## brannerite-type ZnV2O6 [C2/m], +3% biaxial strain in the (010) plane
DFT (PBEsol) results
computed smallest direct gap: 2.327 eV
experimental value: unstrained ZnV2O6 (C2/m): smallest direct gap 2.6 eV (powder, diffuse reflectance)

## RuPd3 [Pm-3m, no. 221]
MACE-MPA-0 (machine-learned potential) results
formation energy: 0.21 eV/atom

## Sn3Ge2Si3 [P3m1, no. 156], at 2 gigapascals
AM05+SOC results
density of states within about 0.2 eV of the Fermi level: 0.184 states/eV per atom

## Hg4SSe3 [P3m1, no. 156]
DFT (PBEsol) results
elastic constant C44: 11.97 GPa
Poisson's ratio (Hill average): 0.377
longitudinal speed of sound in a polycrystal: 3.009 km/s
transverse speed of sound in a polycrystal: 1.339 km/s
elastic Debye temperature: 147.8 K

## V8N [P42/mnm, no. 136]
r2SCAN meta-GGA results
formation energy: -0.39 eV/atom

## LiAlSnSe4 [I-4, no. 82]
DFT (PBEsol) results
electron effective mass: 0.22 m_e

## C5H5NTe3 [P-1], +2.4% biaxial strain in the (001) plane, other dimensions held
HISS results
computed smallest direct gap: 1.226 eV

## FeRh4Zn2Sn [P4/mmm, no. 123]
HSE06 hybrid DFT results
density of states within about 0.2 eV of the Fermi level: 0.144 states/eV per atom
spin polarisation near the Fermi level: -19.29 %
largest spin moment on one atom: 3.749 μB

## RbLa2TlSe4 [P-6m2]
WC results
computed smallest direct gap: 2.469 eV

## Ca2PbBr6 [P-31m]
r²SCAN+D3(BJ) results
hole mass (harmonic mean over directions): 1.222 m_e
shear modulus (Hill average): 8.03 GPa
Young's modulus (Hill average): 20.58 GPa
elastic constant C11: 38.51 GPa
elastic constant C12: 11.17 GPa

## PdAuAg2 [P-3m1, no. 164]
r2SCAN meta-GGA results
remark: doubtful: two programs disagree under PBEsol
density: 10.74 g/cm³

## CrPt12Zn3 [P4/mmm, no. 123]
DFT (PBEsol) results
computed band gap: 0.00 eV

## C4H12Br6O4Ta2 [P-1, no. 2], at 0.5 gigapascals
r²SCAN+D3(BJ) results
remark: doubtful: two programs disagree under rVV10
electron effective mass: 7.63 m_e

## CrBi3Se6S2 [C2/m, no. 12], lattice parameters set to CrSb3Se6S2 values
PBEsol+DMFT results
largest lasting moment of a d shell in the paramagnet: 2.690 μB
largest instantaneous moment of a d shell: 3.064 μB

## CrAl [Fd-3m, no. 227], ε_biax = -1.5% in the (110) plane
r2SCAN meta-GGA results
magnetic moment: 0.00 μB/atom

## AgNCO [Cm, no. 8]
r²SCAN+D3(BJ) results
energy relative to the Cmcm order: 27.01 meV/atom

## MgTi2TaO6 [R3]
r2SCAN meta-GGA results
lattice constant a: 5.162 Å
lattice constant c: 13.82 Å
density: 6.198 g/cm³
mean distance to the nearest neighbour: 2.011 Å
shortest distance from O to its first shell of neighbours: 1.975 Å
longest distance from O to its first shell of neighbours: 2.141 Å

## Sc2TeSe [P1, no. 1]
r2SCAN meta-GGA results
density: 5.328 g/cm³
mean distance to the nearest neighbour: 2.759 Å
lattice constant a: 7.804 Å
lattice constant b: 7.839 Å
lattice constant c: 8.279 Å

## CoPd4Zn [P4/mmm], at 3 GPa
DFT (PBEsol) results
lattice constant a: 2.741 Å
lattice constant c: 10.74 Å
density: 11.32 g/cm³
mean distance to the nearest neighbour: 2.575 Å
shortest distance from Co to its first shell of neighbours: 2.561 Å
longest distance from Co to its first shell of neighbours: 2.741 Å

## SmMnGe [P4/nmm]
MS-B86bl results
density of states within about 0.2 eV of the Fermi level: 2.173 states/eV per atom
spin polarisation near the Fermi level: 51.48 %
largest spin moment on one atom: 5.511 μB

## MnGeO2 [Cmc21, no. 36]
mBJ results
magnetic moment: 0.00 μB/atom

## Zn3CuS4 [P-43m]
SevenNet-0 (machine-learned potential) results
volume: 19.8 Å³/atom

## Mg2CdSn3O6 [Cm, no. 8], sheared by +2.25% between the [100] and [010] axes
rev-vdW-DF2 results
energy relative to the unstrained cell: 0.187 meV/atom
shear stress: 0.152 GPa

## NbRh3 [P63/mmc, no. 194]
PET-OMAD-S (machine-learned potential) results
volume: 14.2 Å³/atom
experimental value: NbRh3 (Pm-3m): volume 14.43 Å³/atom (diffraction)